Computed values

Task: estimate the DFT-PBEsol result for fluorite-type CoSi<sub>2</sub>(111) (Fm-3m) (9.2 Å film).
Answer: work function 5.22 eV
In experiments on CoSi2 (Fm-3m), the work function is 4.77 eV (photoemission in ultrahigh vacuum).

Q: What does DFT-PBE give for PdPt<sub>3</sub>(111) (Pm-3m) (11.4 Å film)?
A: The work function is 5.56 eV.

Q: What does DFT-PBEsol give for B33 ZrNi(010) (19.7 Å film)?
A: The density of states within about 0.2 eV of the Fermi level is 0.849 states/eV per atom.

Q: What does DFT-PBEsol give for AgIn(100) (C2/m) (7.2 Å film) (remark: doubtful: the k-mesh, or the interpolation on it, may be too coarse)?
A: The work function is 4.29 eV.

Q: What does rSCAN give for Cr<sub>2</sub>MoB<sub>12</sub> (Immm) (remark: doubtful: it includes the strain energy of another functional's geometry)?
A: The energy of mixing from CrB4 and MoB4 in the Immm structure is 21.83 meV/atom.

Q: What does DFT (LDA) give for a sheet of NbMoS<sub>4</sub> (C2/m) (2 layers)?
A: The density of states within about 0.2 eV of the Fermi level is 0.499 states/eV per atom.

Task: estimate the DFT (LDA) result for a substitutional Cd impurity at the Ga site (site 3 of 5) in Ga<sub>5</sub>AlAs<sub>4</sub>Sb<sub>2</sub> (P1) (1 in 10) (remark: doubtful: it includes the strain energy of another functional's geometry).
Answer: substitution energy 0.99 eV

Q: What does SCAN give for neutral N on the C site (site 2 of 2) in Nb<sub>2</sub>CN (Imma) (32-atom cell, from the pure elements) (remark: doubtful: it includes the strain energy of another functional's geometry)?
A: The formation energy is -1.05 eV.

Task: estimate the DFT-PBE result for a neutral La monovacancy (site 4 of 6) in MgLa<sub>6</sub>In (Cm) (24-atom cell, from the pure elements).
Answer: formation energy 1.56 eV

Task: estimate the PET-MAD-S 1.6 (machine-learned potential) result for the (110) surface of rock-salt PbTe (Fm-3m) (4.6 Å film).
Answer: surface energy 0.22 J/m2

Q: What does DFT-PBE give for neutral C on the Si site (next to 4 Ge) in Si<sub>3</sub>CGe<sub>2</sub> (I-4m2) (30-atom cell, from the pure elements) (remark: doubtful: it includes the strain energy of another functional's geometry)?
A: The formation energy is 0.64 eV.

Task: estimate the DFT-HSE06 result for Cd2MgZnS3Te (Pm).
Answer: calculated widest gap near the Fermi level 2.068 eV and calculated gap between filled and empty levels 2.068 eV

Q: What does DFT-PBEsol give for In<sub>3</sub>As<sub>2</sub>Sb (P3m1)?
A: The volume is 30.3 Å³/atom.

Task: estimate the DFT-PBE result for Ca<sub>2</sub>P (R-3m) (under -1% of biaxial strain in the (0001) plane).
Answer: density of states within about 0.4 eV of the Fermi level 0.490 states/eV per atom

Q: What does SevenNet-0 (machine-learned potential) give for Ge<sub>2</sub>BiSbTe<sub>4</sub>Se (Cm)?
A: The volume is 32.6 Å³/atom.

Task: estimate the LDA (VWN)+SOC result for MoSTe (R3m).
Answer: calculated smallest direct gap 1.309 eV

Task: estimate the DFT-PBEsol result for BaTiNi<sub>2</sub>Sb<sub>2</sub>(11-20) (R3m) (4.3 Å film).
Answer: calculated band gap 0.37 eV

Q: What does DFT-HSE06 give for a substitutional Fe impurity at the Ga site (next to 1 Ga, 2 Se and 1 Te) in Ga<sub>3</sub>Te<sub>2</sub>Se (C2/m) (1 in 18)?
A: The net spin moment of the cell is 5 μB and the largest spin moment on one atom is 3.732 μB.

Q: What does DFT-PBEsol give for CdPb(11-20) (P-6m2) (10.2 Å film)?
A: The work function is 3.81 eV.

Task: estimate the PET-MAD-S 1.6 (machine-learned potential) result for CdZnSe<sub>2</sub>(11-20) (P3m1) (6.2 Å film).
Answer: surface energy 0.35 J/m2

Q: What does PET-OMat-S (machine-learned potential) give for a neutral Be vacancy (V_{Be}) in monoclinic Zn2HgBeTe4 (Pm, monoclinic) (32-atom cell, from the pure elements)?
A: The formation energy is 1.27 eV.

Q: What does DFT-r2SCAN give for the (100) surface of ZrSiSe (P4/nmm) (7.2 Å film)?
A: The calculated smallest direct gap is 0.253 eV.

Task: estimate the HSEsol result for HfTiO<sub>4</sub>(110) (I4<sub>1</sub>md) (7.1 Å film).
Answer: ionization potential 8.77 eV

Task: estimate the PET-OMAD-S (machine-learned potential) result for TiPtSiGe (Pmn21).
Answer: lowest optical phonon at the zone centre (negative if imaginary) 76.38 cm⁻¹